DFT results

According to MS0, TaN (Pm-3m) has a volume of 12.5 Å³/atom. As measured, TaN (P6/mmm) has a volume of 11.31 Å³/atom (diffraction).

At the r2SCAN+D3(BJ) level, Mg$_2$ZnN$_2$ (C2/m) shows a formation energy of -0.64 eV/atom.

According to vdW-DF-cx, Al$_3$P$_2$As (I$\bar{4}$m2) has a hole mass (harmonic mean over directions) of 0.308 m_e.

According to hybrid DFT (HSE06), MgHfIrGa (F$\bar{4}$3m) has a highest zone-centre vibration of the computed cell of 325.7 cm⁻¹.

According to MACE-MPA-0+D3(BJ) (machine-learned potential), MgCdZn3S5 (R3m) (remark: without LO-TO splitting) has a highest zone-center phonon of 384 cm-1.

At the DFT-PBEsol level, Al6AsSb5 (Pmm2) shows a formation energy of -0.16 eV/atom.

At the r2SCAN+SOC level, Ba$_2$IrZnN (P4/mmm) ([110] axis strained uniaxially by -2%) shows a computed band gap of 0.00 eV.

According to DFT (r2SCAN), Ge$_3$Si$_2$C (P3m1) has a formation energy of 0.34 eV/atom.